Computed values

DFT-PBE run on BaAgBi (P6_3/mmc), (11-20) face, 9.8 Å slab finished: CBM depth below vacuum = 3.1 eV
DFT-HSE06 run on Na5Cl4Br (R-3m) finished: calculated largest eigenvalue gap in the neighborhood of the Fermi level = 5.589 eV, calculated electronic gap between occupied and empty levels = 5.589 eV
DFT-PBEsol run on MnCoPtNi (Pmm2), (110) face, 4.3 Å slab finished: surface energy γ = 2.1 J m-2
DFT (LDA) run on 4Hb-tantalum diselenide (P6_3/mmc), atomically thin sheet, 1L (remark: doubtful: it includes the strain energy of another functional's geometry) finished: ΔHf = -0.7 eV atom⁻¹
SevenNet-0 (machine-learned potential) run on tin dioxide (P4_2/nmc), (100) face, 7.2 Å slab finished: surface energy γ = 0.8 J m-2
DFT-r2SCAN run on Zr2S3O (Pmc21) finished: theoretical density = 5.084 g/cm3, mean NN distance = 2.417 Å, lattice parameter a = 3.546 Å, cell length b = 7.434 Å, c-axis length = 7.301 Å, average nearest-neighbor distance around O (CN = 3) = 2.154 Å
DFT-PBE run on zirconia (P4_2/nmc), point defect Zr_i^0, simulation box of 24 atoms finished: maximum host-atom displacement = 0.202 Å
DFT-PBEsol run on HfTi2N3 (P2/m) finished: DOS near EF (about ±0.4 eV) = 0.406 states/eV per atom
r2SCAN+D3(BJ) run on TiSn2S3Se3 (R3) finished: calculated smallest valence-to-conduction band gap at the same k-point = 0.772 eV
DFT (LDA) run on TiZrCN (P4/mmm), (110) face, 6.7 Å slab finished: DOS near EF (about ±0.2 eV) = 0.307 states/eV per atom
rev-vdW-DF2 run on H2NiO2 (P-3m1), atomically thin sheet, 4 ML finished: calculated energy band gap = 0.8 eV; vs observed: bulk H2NiO2 (P-3m1): band gap 3.5 eV (powder, UV-Vis diffuse reflectance edge)
PBE+D3 run on gallium antimonide (P3m1), point defect Pb_Ga, 1-in-18 replacement (remark: doubtful: it includes the strain energy of another functional's geometry) finished: energy of substitution = 0.9 eV
DFT-PBE run on AgAsO2 (C2), (001) face, 6.3 Å slab finished: valence band maximum below the vacuum level = 5.0 eV
DFT (LDA) run on Pt2GeSi (P21/m), (010) surface, 7.3 Å film (remark: doubtful: it includes the strain energy of another functional's geometry) finished: surface energy γ = 1.8 J m-2
DFT-PBEsol run on B2 FeCo (Pm-3m), (110) surface, 5.9 Å film finished: total magnetic moment per atom = 2.2 Bohr magnetons per atom
DFT (LDA) run on SnGeS3Se (C2/m), point defect Br_S (next to 1 Ge and 2 Sn), 1-in-12 replacement finished: energy of substitution = -0.8 eV
DFT-PBEsol run on MgZn2O3 (P21), La substituting for Mg, 1 in 4 (remark: doubtful: it includes the strain energy of another functional's geometry) finished: energy of substitution = 0.3 eV
PBE+D3 run on BiSbSTe2 (C2/m) finished: ΔHf = -0.3 eV atom⁻¹
DFT-PBE run on GeC, sheet finished: CBM depth below vacuum = 2.8 eV
PET-MAD-S 1.6+D3(BJ) (machine-learned potential) run on CsRbAgSbCl6 (F-43m), point defect Ge_Sb, 1-in-4 replacement finished: energy of substitution = 0.1 eV
HSE06@PBE run on Cd4SSe3 (Cm) finished: calculated smallest valence-to-conduction band gap at the same k-point = 1.387 eV
DFT-PBEsol run on SrCu2Sb2 (P4/nmm), (100) face, 9.0 Å slab finished: vacuum work function = 4.1 eV
DFT-r2SCAN run on As4Se5S, atomically thin sheet (remark: doubtful: it includes the strain energy of another functional's geometry) finished: ΔHf = -0.1 eV atom⁻¹
PW91 run on Cd3SeTe2 (P3m1), (11-20) face, 6.7 Å slab finished: calculated energy band gap = 1.5 eV
GW (G0W0@PBE) run on AlBN2 (P-4m2) finished: calculated energy band gap = 4.6 eV
DFT-PBEsol run on GaAlCO (P3m1), Si substituting for Al, 1 in 9 finished: energy of substitution = 1.7 eV
DFT-HSE06 run on Ga2NAs, thin (11-20)-oriented layer, ~7 Å thick, indexed on the ordered crystal's axes, outermost As replaced by Sb finished: calculated energy band gap = 1.2 eV
DFT-PBEsol run on GaAlSb2 (R3m), Pb substituting for Al, under +2.4% of biaxial strain in the (0001) plane ({111} on the underlying cubic axes), 1 in 7 finished: lattice parameter a = 4.448 Å, c-axis length = 21.25 Å, mean distance between the dopant and its 4 nearest neighbours = 2.942 Å, volume change per atom = 1.193 %
DFT-PBEsol run on Cu4SbAs (P4mm), Si substituting for As, 1 in 4 finished: energy of substitution = 0.1 eV
DFT-r2SCAN run on Pd3Pt2NiSiGe2 (Pm) finished: ΔHf = -0.5 eV atom⁻¹
DFT-PBEsol run on CuO, Bi substituting for Cu in a sheet, 25% Bi finished: DOS near EF (about ±0.4 eV) = 0.368 states/eV per atom
DFT-PBE run on fergusonite yttrium niobate (C2/c), (010) face, 16.6 Å slab finished: mean NN distance = 1.945 Å, distance between the top and bottom atomic planes of the slab = 15.79 Å, separation of the closest pair of atoms = 1.846 Å